Calculated properties

[DFT-PBE] monoclinic TiGeSi (space group C2/c, monoclinic): a-axis length = 4.934 Å, b-axis lattice constant = 8.476 Å, c = 4.997 Å, theoretical density = 5.422 g/cm^3, mean nearest-neighbour distance = 2.590 Å, β (conventional cell) = 119.4 °
[PBE+D3(BJ)] trigonal Mo₂SSe₃ (space group P3m1, trigonal), Sb atom occupying a S lattice site (site 2 of 2), 1 in 6: energy of substitution = 2.29 eV
[WC] Zr6CN5 (space group C2/m): electronic density of states near the Fermi level (within about 0.4 eV) = 0.291 states/eV per atom
[DFT-PBEsol] tetragonal GaAlN₂ (space group P4/mmm, tetragonal): ΔEf = -0.73 eV atom⁻¹
[GFN1-xTB (tight binding)] orthorhombic Ru₃IrO₈ (space group Pmmm, orthorhombic): shear modulus (VRH average) = 67.90 GPa, Hill-averaged Young's modulus = 179.9 GPa, Poisson's ratio (Voigt–Reuss–Hill average) = 0.325
[DFT-PBE] V2Cl (space group C222), (001) surface, 5.7 Å film: mean nearest-neighbour distance = 2.388 Å, geometric slab thickness excluding atomic radii = 3.775 Å, separation of the closest pair of atoms = 2.388 Å
[DFT-r2SCAN] tetragonal Ga₃P₂As (space group I4̄m2, tetragonal), neutral vacant P site, 30-atom cell (remark: doubtful): total magnetic moment per cell = 0.977 Bohr magnetons
[PBE0@PBE] Janus SnSSe (space group P3m1), sheet, 4 layers (remark: doubtful): ionization potential (IP) = 7.22 eV
[DFT-HSE06] HfTeSe, sheet: ionization potential (IP) = 4.99 eV
[DFT-PBEsol] TiO (space group P-62m), (10-11) surface, 9.5 Å film: workfunction = 3.51 eV; vs measured: TiO (phase not stated): work function 4.7 eV (photoemission spectroscopy)
[DFT-PBE] wurtzite MgTe (space group P63mc), (10-10) surface, 4.0 Å film: EA = 2.79 eV
[DFT-PBEsol] monoclinic MnCo₃B₄ (space group Pm, monoclinic): V/N = 7.7 Å³/atom
[WC] orthorhombic Al₆PAs₃Sb₂ (space group Pmm2, orthorhombic), neutral vacant Sb site (site 1 of 2), 24-atom cell, from the pure elements (remark: doubtful: it includes the strain energy of another functional's geometry): formation energy E_f = 2.82 eV
[DFT-PBEsol] NbTi3C4 (space group Pmmm): a-axis length = 3.071 Å, b-axis lattice constant = 4.335 Å, c = 6.130 Å
[DFT-HSE06] trigonal In₃PAs₂(112̄0) surface (space group P3m1, trigonal), 8.5 Å film: calculated band gap = 1.68 eV; vs measured: bulk In3PAs2 (alloy, F-43m): band gap 0.7 eV (0 K, transmission edge and photoluminescence)
[PET-MAD-S 1.6 (machine-learned potential)] tetragonal CsAgF₃(100) surface (space group I4/mcm, tetragonal), 6.3 Å film (remark: doubtful): surface formation energy = 0.37 J m-2
[DFT-PBE] TiNbAl6 (space group Cmmm), neutral Al vacancy (site 2 of 3), 48-atom cell: avg. 1NN radial relaxation around the defect (+ outward, − inward) = -0.045 Å, maximum change in position of a host atom = 0.150 Å
[DFT-PBE] rhombohedral In₃AlO₆ (space group R3, rhombohedral), Hg atom occupying an In lattice site (site 3 of 3), 1 in 12: energy of substitution = 4.61 eV
[DFT-PBEsol] LiFeAs, (100) film, about 8 Å thick: workfunction = 4.17 eV
[DFT-PBEsol] rhombohedral CoCu₅ (space group R3̄m, rhombohedral), neutral vacant Co site, 24-atom cell: electronic density of states near the Fermi level (within about 0.4 eV) = 0.719 states/eV per atom, spin polarisation in the vicinity of the Fermi level = -51.56 %, total magnetic moment per cell = 4.737 Bohr magnetons, maximum spin magnetic moment on a single atom = 1.464 Bohr magnetons
[SevenNet-l3i5 (machine-learned potential)] tetragonal KMgP (space group P4/nmm, tetragonal), neutral vacant K site, 24-atom cell, from the pure elements: formation energy E_f = 1.17 eV
[DFT-PBEsol] tetragonal CaLi₂ (space group I4/mmm, tetragonal): V/N = 27.1 Å³/atom; vs measured: CaLi2 (Fd-3m): volume 28.94 Å³/atom (diffraction)
[DFT-r2SCAN] Bi₂ScSbSe₂Te₄, freestanding sheet (remark: doubtful): ionization potential (IP) = 5.64 eV
[PBE+D3(BJ)] PbSnO2 (space group P4/nmm), sheet, 2 layers: mean nearest-neighbour distance = 2.275 Å, thickness between the outermost atoms = 7.234 Å, mean spacing of neighbouring layers = 4.798 Å
[DFT-PBEsol] orthorhombic In₃AlP₄ (space group Amm2, orthorhombic): CBM effective mass = 0.10 m₀
[rev-vdW-DF2] monoclinic ZrSnS₂Se₂ (space group Pm, monoclinic) (remark: doubtful: it includes the strain energy of another functional's geometry): ΔEf = -0.93 eV atom⁻¹
[MACE-MPA-0 (machine-learned potential)] trigonal Mo₄S₄SeTe₃ (space group P3m1, trigonal), neutral vacant S site (site 1 of 4), 36-atom cell, from the pure elements (remark: doubtful: it includes the strain energy of another functional's geometry): formation energy E_f = 2.59 eV
[PBE+D3(BJ)] monoclinic Cd₃ZnCl₈ (space group C2/m, monoclinic), freestanding sheet, 1 layer: ΔEf = -1.14 eV atom⁻¹
[rev-vdW-DF2] orthorhombic Ni₄GeSi (space group Pmn2₁, orthorhombic): electronic density of states near the Fermi level (within about 0.4 eV) = 0.435 states/eV per atom
[MACE-MPA-0 (machine-learned potential)] rhombohedral ZnCdC₂O₆ (space group R3̄, rhombohedral): V/N = 10.9 Å³/atom
[DFT-PBE] Ta2O5 (space group Cmmm), N substituting for O (site 3 of 3), 1 in 20: calculated HOMO-LUMO gap = 0.953 eV
[DFT-r2SCAN] Sc2InAlN4 (space group P2/m), neutral Sc-on-In antisite, 32-atom cell: calculated largest gap near EF = 1.576 eV, calculated HOMO-LUMO gap = 1.576 eV